## Cd2Hg2ZnTe5(11-20) surface (R3m), t_film = 9.3 Å
DFT (LDA) results
computed band gap: 1.06 eV

## TaNbS4 (P2/m)
PBE+D3(BJ) results
energy of formation: -1.17 eV per atom

## Rh3Co2Ni (R32)
LDA (VWN) results
remark: doubtful: it includes the strain energy of another functional's geometry
energy of mixing from RhCo and RhNi in the P-6m2 structure: -3.636 meV/atom

## β-tin nitride(0001) surface, t_film = 5.2 Å
DFT (PBEsol) results
ionization potential: 5.67 eV
experimental value: Sn3N4 (Fd-3m): ionisation energy = 5.9 eV (film)

## Si2CGe(010) surface (Cm), t_film = 3.4 Å
DFT (LDA) results
computed band gap: 0.83 eV

## IrSn2(110) surface (Fm-3m), t_film = 11.2 Å
DFT (LDA) results
work function: 4.81 eV

## ZrGeO4 (Cmmm), (100) surface, 9.8 Å film
rigid-ion Morse (force field) results
surface energy: 2.33 J/m²

## Sc2TaNbN4 (P-6m2)
AM05 results
remark: doubtful: it includes the strain energy of another functional's geometry
energy of formation: -1.96 eV per atom

## Ge3N4 (P31c), neutral Cu interstitial, 28-atom cell, N-rich
PBE+D3 results
defect formation energy: 2.73 eV

## AlGa2As3 (Cm)
DFT (PBEsol) results
lattice constant a: 6.938 Å
lattice constant b: 12.02 Å
lattice constant c: 4.006 Å
density: 4.763 g/cm³
mean distance to the nearest neighbour: 2.451 Å
mean distance from Al to its 4 nearest neighbours: 2.455 Å

## PtAu (R-3m), neutral gold on the platinum site, 32-atom cell, Au-rich growth conditions
DFT (r2SCAN) results
defect formation energy: 0.07 eV

## Lu2AlGaO6 (R3)
DFT (PBE) results
longitudinal speed of sound in a polycrystal: 5.496 km/s
transverse speed of sound in a polycrystal: 3.076 km/s
elastic Debye temperature: 457.2 K

## GaAl2N3 (Cm), neutral nitrogen-site vacancy (site 6 of 6), simulation box of 24 atoms
hybrid DFT (HSE06) results
computed widest gap near the Fermi level: 2.668 eV
computed gap between filled and empty levels: 0.000 eV
experimental value: GaAl2N3 (alloy, P63mc): band gap = 4.87 eV (film, optical transmittance and reflectance)

## Ti2Si3C5 (R3m)
DFT (PBEsol) results
lattice constant a: 3.162 Å
lattice constant c: 39.25 Å

## trigonal yttrium oxysulfide(11-20) surface, t_film = 3.8 Å
HSE06@PBE results
computed smallest direct gap: 3.969 eV

## Hf3ZrO8 (P2/m), neutral Hf vacancy (site 1 of 2), 24-atom cell, from the pure elements
DFT (PBEsol) results
defect formation energy: 17.68 eV